Simulation summary

At the r2SCAN level, CsCd4P3 (P4/mmm) (remark: without LO-TO splitting) shows a highest Γ-point phonon frequency of 265 cm^-1.
At the PBEsol level, monoclinic Ag2S3Ti (Cc) shows a ΔHf of -0.64 eV/atom.
At the HISS+SOC level, Ba2CuNiGe6 (Amm2) (at 8 GPa) shows a V/N of 18.7 Å3/atom.
At the PBEsol level, V2W (P-3m1) shows a mean density of states in a window of roughly ±0.4 eV centred on EF of 1.156 states/eV per atom.
According to rVV10, monoclinic AsCa2Ge4P3 (Pm) (shear strain of +6.75% between the [010] and [001] directions) (remark: without LO-TO splitting) has a highest Γ-point phonon frequency of 300 cm^-1.
According to HSE06, monoclinic O4Sn3 (P21/c) has a theoretical band gap of 2.79 eV. In experiments on O4Sn3 (P21/c), the band gap is 2.61 eV (nanostructure, diffuse reflectance).
At the r2SCAN level, tetragonal As4BeGe2Zn (I-4) (shear strain of +4.5% between the [100] and [001] directions) shows a frequency of the lowest Γ-point optical mode (negative values denote imaginary frequencies) of 89.88 cm^-1.
According to mTASK, trigonal HgS2Zn (P3m1) has an effective mass of electrons of 0.17 mₑ.
At the vdW-DF-cx level, monoclinic AlInO7Si2 (C2) shows a ΔHf of -2.70 eV/atom.
According to PBEsol, monoclinic AsB2In2N2Sb (Cm) has a K0 of 107 GPa.
According to PBEsol, orthorhombic BaO7Te2Zn (Ama2) (biaxially strained by -3% in the (001) plane) has an E_strained − E_unstrained of 16.16 meV per atom and an average in-plane stress (tensile positive) of -6.384 GPa.
According to HSE06+D3, monoclinic BiBrTe (P21/m) has a frequency of the lowest Γ-point optical mode (negative values denote imaginary frequencies) of 31.34 cm^-1.
At the PBEsol level, tetragonal GaMg2Sn (I4/mmm) (remark: without LO-TO splitting) shows a highest Γ-point phonon frequency of 220 cm^-1.
At the r2SCAN level, Ca3Sr3As4P2 (P-62m) shows a K0 of 48 GPa.
According to PBEsol, trigonal CsCu3SSe (P3m1) (remark: without LO-TO splitting) has a highest Γ-point phonon frequency of 414 cm^-1.
According to r2SCAN+SOC, Hf2RhZn (P4/mmm) has a theoretical band gap of 0.00 eV.
According to HSE06, trigonal As2Cu2Nb (P-3m1) has a frequency of the lowest Γ-point optical mode (negative values denote imaginary frequencies) of 102.2 cm^-1.
According to PBEsol, BaRuFeO6 (P312) (remark: doubtful) has a net magnetization of 0.01 μB/atom.
At the HSE06 level, tetragonal Br5MoNa2O (I4mm) (remark: not the ground state) shows a net magnetization of 0.11 μB/atom.
At the HLE17 level, rhombohedral Ag6N2O6SSe (R3) (remark: doubtful) shows a mh* (harmonic average over directions) of 2.593 mₑ.
According to PBEsol, monoclinic CaPZn (C2/m) has a theoretical band gap of 0.71 eV.
At the LDA level, trigonal C4Si4SnTa (P3m1) shows a V/N of 12.6 Å3/atom.
According to r2SCAN, rhombohedral CaLi2Na2P2 (R-3m) has a V/N of 19.4 Å3/atom.
According to PBEsol, CaHg2ZnS4 (P3m1) has a ΔHf of -0.72 eV/atom.
At the HSE06 level, ZrIrNiSi2 (I-4m2) shows a ΔHf of -0.97 eV/atom.
At the r2SCAN level, HfFe4Pd (F-43m) (+4.5% shear strain between [110] and [001]) (remark: without LO-TO splitting) shows a highest Γ-point phonon frequency of 374 cm^-1.
According to PET-OMat-S (machine-learned potential), cubic RhZn7 (Fm-3m) (remark: without LO-TO splitting) has a highest Γ-point phonon frequency of 210 cm^-1.
At the HSE06 level, Zr2N2O (C2/m) shows an average nearest-neighbor distance at the 6-coordinate Zr site of 2.252 Å.
At the HSE06 level, AsSAt (P21/m) shows a ΔHf of -0.27 eV/atom.
At the LDA level, trigonal Li2Nb2OSe3 (P3m1) shows an effective mass of electrons of 0.56 mₑ.
At the r2SCAN level, 27R-SiC (R3m) (-2% uniaxial strain along [0001]) shows an E_strained − E_unstrained of 7.498 meV per atom and a tension-positive uniaxial stress of -11.73 GPa.
At the N12 level, Hg2SnPbP4 (I-4) shows a V/N of 25.7 Å3/atom.